Computed values

Be₂PCl (Pna2₁) by r²SCAN+rVV10 => enthalpy of formation -0.69 eV per atom
NaBrF₆ (R3̄) by DFT-r2SCAN => enthalpy of formation -1.50 eV per atom
Lu2TeO6 (P212121) by DFT-r2SCAN => enthalpy of formation -2.74 eV per atom
BaSbO₂Cl (Cmcm) by optB86b-vdW => enthalpy of formation -2.29 eV per atom
PbMnO₃ (P6₃mc) by DFT-r2SCAN => enthalpy of formation -1.69 eV per atom
CuPtO₂ (Pmna) by DFT-PBE => enthalpy of formation -0.49 eV per atom
Cs2AcTe2 (R-3m) by r²SCAN+rVV10 => enthalpy of formation -1.41 eV per atom
RbFe₂SbO₅ (P2/c) by r²SCAN+U => enthalpy of formation -1.64 eV per atom
Pb3Zn3V2TeO14 (P321) by r²SCAN+rVV10 => enthalpy of formation -1.86 eV per atom
chalcopyrite CuInS₂ by r²SCANh => enthalpy of formation -0.69 eV per atom; vs experiment: formation enthalpy -222 kJ/mol, or -0.574 eV per atom (give or take 0.034, from 902 to 1,110 K, by Knudsen-cell mass spectrometry)
CrO(OH) (Pna2₁) by r²SCAN+U => enthalpy of formation -1.91 eV per atom; vs experiment: Cr2O3(H2O) (phase not stated): formation enthalpy -360 kcal/mol (298 K)
NaYS₂ (R3̄m) by r²SCANh => enthalpy of formation -2.18 eV per atom
Zr9Ni11 (I4), no spin by DFT-r2SCAN => enthalpy of formation -0.41 eV per atom
ErPtAs (P6₃mc) by DFT-PBE => enthalpy of formation -1.18 eV per atom
Ra₂ScNbO₆ (Pma2) by DFT-r2SCAN => enthalpy of formation -3.29 eV per atom
OsReCl6 (P-31m) by r²SCAN+rVV10 => enthalpy of formation -0.65 eV per atom
RbOH (P4/nmm) by DFT-r2SCAN => enthalpy of formation -1.37 eV per atom; vs experiment: RbOH (P21/m): formation enthalpy -418.2 kJ/mol (298.15 K)
Mg(BH4)2 (P42nm) by DFT-r2SCAN => enthalpy of formation -0.22 eV per atom
LiB(OH)₄ (P2₁) by r²SCAN+rVV10 => enthalpy of formation -1.68 eV per atom; vs experiment: LiB(OH)4 (Pbca): formation enthalpy -1627.5 kJ/mol
Ca2CdP2 (Cmc21) by DFT-PBE => enthalpy of formation -0.94 eV per atom
Li3TeS3Cl (R3m) by r²SCAN+rVV10 => enthalpy of formation -1.10 eV per atom
BaRuAsF (P4/nmm) by DFT-r2SCAN => enthalpy of formation -2.09 eV per atom
SrTa2Nb2O6 (P4/mmm) by DFT-r2SCAN => enthalpy of formation -2.66 eV per atom
BaY₂BeO₅ (I4/mcm) by DFT-r2SCAN => enthalpy of formation -3.41 eV per atom